FrGaSSe (space group No. 2), (100) slab, 5.5 Å film | HSE06 | average nearest-neighbor distance 2.612 Å | z_max − z_min of the slab's atomic positions 3.869 Å | shortest interatomic distance d_min 2.220 Å
CsAuTeSe2 (space group No. 15), (001) slab, 14.5 Å film | LDA (remark: doubtful: it includes the strain energy of another functional's geometry) | E_surf 0.17 J/m²
orthorhombic lanthanum titanium trioxide (space group No. 62), Ni atom occupying a Ti lattice site (Ni_Ti), 1 in 8 | PBEsol (remark: doubtful) | DOS near EF (about ±0.4 eV) 0.463 states/eV per atom
Mg3La3PdAu2 (space group No. 189) | PBEsol | E_f -0.63 eV/atom
cubic double perovskite barium holmium tantalate | MS1 | largest single-site spin moment (m_max) 3.885 μB
Ta2NbMo3 (space group No. 123), (110) slab, 6.8 Å film | PET-OMat-S (machine-learned potential) | E_surf 2.61 J/m²
Pt3AgCu2Al2 (space group No. 47) | HSE06 | DOS near EF (about ±0.4 eV) 0.192 states/eV per atom
TaCo3 (space group No. 139) | SevenNet-0 (machine-learned potential) | E_f -0.23 eV/atom
CsRbCdNiF6 (space group No. 216) | PBEsol+U+SOC (remark: not the ground state) | largest single-site spin moment (m_max) 1.856 μB | magnitude of the largest atomic orbital magnetic moment 0.213 μB
Cs3GaP2 (space group P21/c), Si substituting for Ga (site 1 of 2), 1 in 8 | r²SCANh (remark: doubtful) | calculated largest energy gap near the Fermi level 0.898 eV
M-type gadolinium tantalate (space group No. 15) | r²SCAN0 | calculated largest energy gap near the Fermi level 6.577 eV | calculated HOMO-LUMO energy gap ΔEHL 6.577 eV | largest single-site spin moment (m_max) 6.807 μB
MnS6F2 (space group C2/m), sheet, 2 layers | HSE12s (remark: not the ground state) | largest single-site spin moment (m_max) 4.485 μB
BaHgSe2 (space group Pmc21), Cd substituting for Hg (3-fold site), 12.5% Cd | GW (G₀W₀@PBE) | calculated largest energy gap near the Fermi level 1.758 eV | calculated HOMO-LUMO energy gap ΔEHL 1.758 eV [measured: undoped BaHgSe2 (Pmc21): band gap 1.56 eV (optical diffuse reflectance spectroscopy)]
MgMnSn4 (space group No. 69), neutral Mn monovacancy (V_Mn), 24-atom cell, from the pure elements | MACE-MPA-0 (machine-learned potential) | formation energy 0.40 eV
Rh3Ni (space group No. 47), (110) slab, 8.6 Å film | HSEsol | DOS near EF (about ±0.2 eV) 0.885 states/eV per atom
LaRhAsO (space group P4/nmm), (100) surface, 8.2 Å film | PBEsol+DMFT | maximum long-time d-shell magnetic moment in the paramagnetic phase 0.059 μB | largest equal-time local magnetic moment of any d shell 1.211 μB
Sc2Ir5B2Si (space group P4/mbm) | PBEsol | DOS near EF (about ±0.4 eV) 0.252 states/eV per atom
HfSbTe (space group No. 71), (100) slab, 7.7 Å film | r²SCAN | WF 4.32 eV
VS2N3Cl2 (space group No. 2) | rVV10 | calculated largest energy gap near the Fermi level 0.676 eV | calculated HOMO-LUMO energy gap ΔEHL 0.676 eV
cesium tetrafluoroarsenate(III) (space group No. 5), (100) slab, 19.0 Å film | r²SCAN-L | calculated band gap 4.88 eV
Hf2Zr3Rh3 (space group Immm), (100) surface, 8.5 Å film | HSE06 | calculated band gap 0.00 eV
YPdAs (space group No. 129), neutral He in an interstitial position (He_i), 24-atom cell, from the pure elements | HSE06 (remark: doubtful: it includes the strain energy of another functional's geometry) | formation energy 1.72 eV
SrCrNiP2 (space group No. 119), Ti atom occupying a Cr lattice site (Ti_Cr), 1 in 5 | r²SCAN | lattice parameter along the a axis 3.842 Å | c-axis length 12.20 Å | average distance from the dopant site to its 4 nearest neighbors 2.366 Å | relative change in volume per atom 4.497 %
MgHgS2 (space group No. 26), (110) slab, 10.6 Å film | r²SCAN+rVV10 | electron affinity (EA) 4.27 eV
hexagonal pentatitanium trisilicide, Pb atom occupying a Ti lattice site (Pb_Ti) (8-fold site), 1 in 30 | HSE06 | DOS near EF (about ±0.4 eV) 0.444 states/eV per atom
LaYBi (space group No. 129) | PBEsol | cell volume per atom 31.4 Å3/atom
Mg5Rh6Cu (space group Immm), (001) surface, 13.0 Å film | r²SCAN+SOC | WF 4.25 eV
TiV2Ir (space group Ama2), (110) surface, 3.9 Å film | PBEsol | E_surf 2.74 J/m²
stannite-type Cu2CdSiTe4, As atom occupying a Cd lattice site (As_Cd), 1 in 4 | r²SCAN+D3(BJ)-ATM (remark: doubtful) | total spin moment ms of the cell 0.111 μB | largest single-site spin moment (m_max) 0.040 μB
CdHg2S2Se (space group No. 36), (010) slab, 10.9 Å film | SG4 | valence band maximum below the vacuum level 5.45 eV
Pt5Ni3Si8 (space group Pm) | BLYP | DOS near EF (about ±0.4 eV) 0.273 states/eV per atom
TaNb3Ni4Si4 (space group No. 6) | r²SCAN | cell volume per atom 13.4 Å3/atom